| Compound | Space group | Case | Functional | Remark | Result | measured |
|---|---|---|---|---|---|---|
| CuCo₂Fe | P4/mmm | - | LDA | - | DOS near EF (about ±0.2 eV) 0.864 states/eV per atom; average Fermi velocity 2.923 10⁵ m/s; DOS spin polarization near EF -30.73 %; maximum local spin moment 2.456 μ_B | - |
| HfW₃Si₅ | Cm | - | PBEsol | - | calculated band gap 0.00 eV | - |
| ScGe2TaO6 | Pmm2 | - | PBEsol | - | heat of formation -2.26 eV atom⁻¹ | - |
| InP (indium phosphide) | R-3m | - | r²SCAN+D3(BJ)+SOC | - | elastic modulus C33 152.7 GPa; elastic modulus C44 28.64 GPa | - |
| Fe2AsBr | P3m1 | at 4 GPa | HSE06 | - | maximum local spin moment 2.903 μ_B | - |
| Pb₂SnS₃ | Immm | - | PET-MAD-S 1.6 (machine-learned potential) | without LO-TO splitting | ω_max(Γ) 207 cm⁻¹ | - |
| Ga₄P₂AsSb | R3m | - | GFN1-xTB (tight binding) | doubtful: the cell is unstable against strain in DFT | elastic modulus C44 23.91 GPa; Poisson's ratio (Voigt–Reuss–Hill average) 0.329; empirically estimated Vickers hardness 3.610 GPa; polycrystalline longitudinal sound velocity 4.524 km/s; transverse sound velocity vt of the polycrystalline aggregate 2.285 km/s; θD from the mean sound velocity 263.1 K | - |
| Na2MgCd | P63/mmc | +3% uniaxial strain along [1-100] | LDA | - | volume 26.0 Å^3/atom | - |
| γ-Si3N4 | Fd-3m | - | PBEsol+D3 | doubtful: it includes the strain energy of another functional's geometry | total-energy difference E − E_P31c 3.26 meV/atom | - |
| InGaZnO₄ (IGZO) | R3m | +2.4% biaxial strain in the (0001) plane | PET-OMAD-S (machine-learned potential) | - | volume 12.0 Å^3/atom | - |
| Sn2CGe | R3m | +1% uniaxial strain along [1-100] | MACE-MPA-0 (machine-learned potential) | - | volume 22.3 Å^3/atom | - |
| NiZrGe₂ | Pmn2₁ | - | PBE | - | a-axis length 3.948 Å; b-axis lattice constant 6.094 Å; lattice constant c 5.508 Å; crystallographic density Dx 7.398 g/cm^3; mean NN distance 2.507 Å; distance from nickel to the closest atom in its first coordination shell 2.432 Å | - |
| Zn₃Se₂S | Cmc2₁ | - | r²SCAN | - | heat of formation -0.88 eV atom⁻¹ | - |
| Al3Ga2Sb3As2 | R3m | - | PET-OMat-S (machine-learned potential) | - | bulk modulus B0 52 GPa | - |
| ordered Zr₀.₅Ti₀.₅N | P4/mmm | - | PET-OMAD-S (machine-learned potential) | without LO-TO splitting | ω_max(Γ) 578 cm⁻¹ | - |
| AuAgCo2In2 | P-6m2 | - | PBE | not the ground state | volume 17.3 Å^3/atom | - |
| Th2Pd | I4/mcm | on the lattice of Th2Cu | r²SCAN | - | calculated band gap 0.00 eV | unstrained Th2Pd (C16, I4/mcm): band gap = 0 eV (a metal, no gap) |
| PbTe₃S | Cm | - | optB88-vdW | doubtful | DOS near EF (about ±0.2 eV) 0.227 states/eV per atom | - |
| GaFe₆As | P-6m2 | spins alternating (0001) planes | PBE | - | a-axis length 5.069 Å; lattice constant c 4.296 Å; crystallographic density Dx 8.334 g/cm^3; mean NN distance 2.500 Å | - |
| HTaO₃ | R-3c | - | PBEsol | - | volume 8.9 Å^3/atom | - |
| NiLi₂H₄ | I4/mmm | - | r²SCAN | - | bulk modulus B0 34 GPa | - |
| Li₃SbO₄ (lithium orthoantimonate) | Pmn2₁ | on the lattice of Li3AsO4 | PBEsol | - | mean NN distance 1.878 Å; average Sb-site bond length (4 nearest neighbors) 1.884 Å | - |
| zincblende germanium carbide | F-43m | -1% biaxial strain in the (001) plane | PBE | - | volume 12.0 Å^3/atom | - |
| PdCoPt | P3m1 | - | SevenNet-0 (machine-learned potential) | - | bulk modulus B0 164 GPa | - |
| Ga₃InTeSe₃ | P3m1 | +3% biaxial strain in the (0001) plane | PBE+D3(BJ) | - | E(ε) − E(0) 11.78 meV/atom; mean in-plane normal stress in the tension-positive convention 2.276 GPa | - |
| Ca₅Ge₃H | I4/mcm | +2.25% shear strain between [100] and [001] | PBE | - | E(ε) − E(0) 1.127 meV/atom; tangential stress 0.691 GPa | - |
| ReSSe | - | isolated sheet | PBEsol | - | DOS near EF (about ±0.2 eV) 0.271 states/eV per atom | - |
| SnZrSrPbO₆ | F-43m | - | rVV10 | - | heat of formation -2.52 eV atom⁻¹ | - |
| InGaN2 | P-4m2 | +1% uniaxial strain along [100] | PBEsol | - | E(ε) − E(0) 0.767 meV/atom; uniaxial stress σ (positive in tension) 1.988 GPa | - |
| B1 yttrium nitride | - | - | PBE | - | volume 14.7 Å^3/atom | volume = 14.65 Å³/atom (diffraction) |
| VMoS₄ | - | isolated sheet, on the lattice of HfVS4 | PBE | - | vacuum work function 5.59 eV | - |
| Ti3Ta2Nb3C4 | P3m1 | - | vdW-DF2 | - | DOS near EF (about ±0.4 eV) 0.707 states/eV per atom | - |